Simulation summary

Measurements on GeS (orthorhombic layered, Pnma) find an ionisation energy of 5.74 eV (XPS).
Task: estimate the HSE06@PBE result for a 2D slab of orthorhombic germanium monosulfide (Pnma) (3 layers).
Answer: ionization potential 5.25 eV

Task: estimate the DFT (LDA) result for the (100) face of ordered Ge0.5Si0.5O2 (P-421m) (8.6 Å film).
Answer: ionization potential 8.70 eV